Formula, Space group, Method, Remark, Mean atomic volume [Å³/atom], lab value
klockmannite copper monoselenide, "P6₃/mmc, #194", PBE, -, 20.5, volume = 19.31 Å³/atom (diffraction)
CeNiC2, Amm2, PBE, -, 13.1, -
Er₂CdS₄ spinel, -, rVV10, -, 25.4, volume = 24.42 Å³/atom (diffraction)
BeTe, F-43m, r2SCAN, -, 22.6, -
Pd, Fm-3m, "r²SCAN, at 300 K with vibrations", -, 15.2, volume = 14.75 Å³/atom (diffraction)
cubic MnV₂O₄, -, r²SCAN+D4, -, 10.8, volume = 11.04 Å³/atom (diffraction)
alpha-strontium orthophosphate, "R3̄m, #166", AM05, -, 12.8, volume = 12.69 Å³/atom (diffraction)
rhombohedral antimony arsenide, "R3m, #160", SCAN, -, 25.3, SbAs (R-3m): volume = 25.35 Å³/atom (diffraction)
tetragonal Sr₃Cu₂Sc₂O₅S₂, "I4/mmm, #139", vdW-DF3-opt2, -, 15.2, volume = 15.42 Å³/atom (diffraction)
D022 tantalum trialuminide, "I4/mmm, #139", OFR2, -, 15.5, "volume = 15.75 Å³/atom (293 K, diffraction)"
monoclinic Na₂In₂GeSe₆, "Cc, #9", BEEF-vdW, -, 30.8, "volume = 28.33 Å³/atom (293 K, diffraction)"
cubic Ag₇AsS₆, "P2₁3, #198", RPBE, -, 23.1, volume = 20.52 Å³/atom (diffraction)
MnWO4, P2/c, r²SCANh, -, 11.4, volume = 11.58 Å³/atom (diffraction)
CaB6, Pm-3m, revTPSS, -, 10.1, volume = 10.17 Å³/atom (diffraction)
cubic zinc scandium sulfide ZnSc₂S₄, "Fd3̄m, #227", B3LYP, -, 21.4, -
SnF4, I4/mmm, PBEsol, -, 13.8, volume = 13.01 Å³/atom (diffraction)
NdN, Fm-3m, r²SCAN+D3, -, 17.0, volume = 16.58 Å³/atom (diffraction)
α-cadmium(II) sulfate, "Pmn2₁, #31", LAK, -, 12.4, volume = 12.12 Å³/atom (diffraction)
cattierite (cobalt disulfide), -, MS2, -, 14.1, "volume = 14.16 Å³/atom (295 K, diffraction)"
hexagonal lanthanum(III) bromide, "P6₃/m, #176", rev-vdW-DF2, -, 30.7, volume = 30.98 Å³/atom (diffraction)
CoF2, P42/mnm, HSEsol, -, 11.3, volume = 11.68 Å³/atom (diffraction)
Pb2NbO2(SeO3)2Cl, P21, SCAN, -, 16.6, "volume = 16.40 Å³/atom (293 K, diffraction)"
α-phosphorus sesquisulfide, "Pnma, #62", SCAN, -, 26.2, volume = 24.29 Å³/atom (diffraction)
olivine lithium nickel phosphate, -, revPBE+D3, D3 may have made this false, 9.8, volume = 9.81 Å³/atom (diffraction)
tetragonal dicopper antimonide, "P4/nmm, #129", r²SCAN+rVV10, -, 15.9, volume = 16.28 Å³/atom (diffraction)
kyawthuite (bismuth antimonate), -, r²SCANh, -, 13.0, "volume = 12.86 Å³/atom (293 K, diffraction)"
Rb5Li6B11O22, C2, rev-vdW-DF2, -, 12.4, "volume = 12.34 Å³/atom (153 K, diffraction)"
orthorhombic molybdenum tribromide, "Pmmn, #59", optB88-vdW, -, 28.7, volume = 28.53 Å³/atom (diffraction)
USi3, Pm-3m, MS2, -, 15.7, volume = 16.44 Å³/atom (diffraction)
ZnS2, Pa-3, RPBE, -, 18.7, -
spinel zinc gallate, -, HSE06, -, 10.3, -
tetragonal sodium thioantimonate, "P4̄2₁c, #114", MS2, -, 23.0, volume = 23.39 Å³/atom (diffraction)